Computed values

formula, space group, case, method, remark, calculated smallest direct gap [eV], observed
PbCdS₂, Cm, at 0.5 GPa, B3PW91, -, 2.274, -
tetragonal PbTiO3, P4mm, "+2% biaxial strain in the (001) plane, other dimensions held", GW (G₀W₀@PBE), -, 3.853, -
GeSi5N8, I-4, "+4.5% biaxial strain in the (100) plane, other dimensions held", optB88-vdW, -, 3.093, -
Ga3AlB2N6, Cm, at 10 GPa, DFT-PBEsol, -, 2.895, -
KLaTi₂O₆, Amm2, +2% biaxial strain in the (001) plane, DFT-HSE06, -, 3.574, -
Hf₂SnO₆, P3̄m1, -, DFT-PBE, -, 3.158, -
LaLuAl2O6, Pm, -, mBJ, -, 3.854, -
Pb₃ZrTi₂O₉, P4mm, -, LAK, -, 2.562, -
In₅AlP₆, P4̄m2, at 6 GPa, DFT (LDA), doubtful: the result may owe much to the strain of another method's geometry, 1.162, -
Zn₃SeTe₂, Cmc2₁, +4.5% biaxial strain in the (001) plane, PBE+D3, -, 0.856, -
3R-MoSe₂, -, +1.5% biaxial strain in the (0001) plane, PBE+D3(BJ), -, 1.392, "unstrained MoSe2 (2H, P63/mmc): smallest direct gap 1.6 eV"
TiO₂, P3₁21, "+1% uniaxial strain along [0001], other dimensions held", rSCAN, -, 3.774, "unstrained TiO2 (anatase, I41/amd): smallest direct gap 3.5 eV"
Ta2O5, I4/mmm, at 2 GPa, HSE06@PBE, -, 3.512, "Ta2O5 (Amm2) at ambient pressure: band gap 4.0 eV (powder, diffuse reflectance)"
MgCd2SSe2, P-3m1, on the lattice of MgPb2SSe2, DFT-PBEsol, doubtful: the gap is so narrow that the bands may be crossed or inverted, 0.120, -
RuAsP, Pmn21, -2.25% uniaxial strain along [001], DFT-HSE06, -, 1.431, -
GaSbSe₂Te, -, "2D slab, +4.5% biaxial strain in its plane", DFT-PBEsol, -, 0.782, -
Al2BiBr, Cm, -, r2SCAN+D3(BJ)-ATM, -, 0.425, -
ordered Sc₀.₅Al₀.₅N, P3m1, -, GW (G₀W₀@PBE), -, 4.316, -
Ga₂AlBN₄, Pm, -2% biaxial strain in the (001) plane, GW (G₀W₀@PBE), -, 3.544, -
PtSeS, P3m1, -1.5% biaxial strain in the (0001) plane, DFT (LDA), -, 0.629, -
YSc₄InN₆, Cm, -1% biaxial strain in the (100) plane, DFT-PBEsol, -, 0.421, -
ordered AgAlSe₀.₅S₁.₅, C2, +1.5% biaxial strain in the (001) plane, HSE06@PBE, -, 2.788, -
α-cristobalite SiO₂, -, -1% biaxial strain in the (100) plane, DFT-PBEsol, -, 5.568, "unstrained SiO2 (P42/mnm): optical gap 8.75 eV (single crystal, 290 K, optical absorption threshold)"
Lu₂AsPO₈, I4̄m2, -1.6% biaxial strain in the (100) plane, DFT-PBEsol, -, 4.397, -
ordered Mg₀.₇₅Cd₀.₂₅F₂, Cmmm, "+4.5% uniaxial strain along [100], other dimensions held", PBE0@PBE, -, 8.000, -
ordered Na₀.₇₅Li₀.₂₅AlO₂, C2, -, HSEsol, -, 5.488, -
ordered GeS₀.₂₅Te₀.₇₅, Pm, +1.5% biaxial strain in the (001) plane, GLLB-SC, "doubtful: the k-points may have missed a band edge, or a crossing of bands", 0.855, -
ordered GaSe₀.₅S₀.₅, P3̄m1, -, PBE0@PBE, -, 2.719, -
GeSe, -, "2D slab, +1% biaxial strain in its plane", HSE06@PBE, -, 1.345, -
In₂AlSb₂As, Imm2, -, DFT-PBEsol, doubtful: the gap is so narrow that the bands may be crossed or inverted, 0.017, -
NbSeI2, -, sheet, DFT-PBEsol, -, 0.624, -
BeCd₄Se₂Te₃, Cm, +1% uniaxial strain along [001], DFT-PBEsol, -, 0.605, -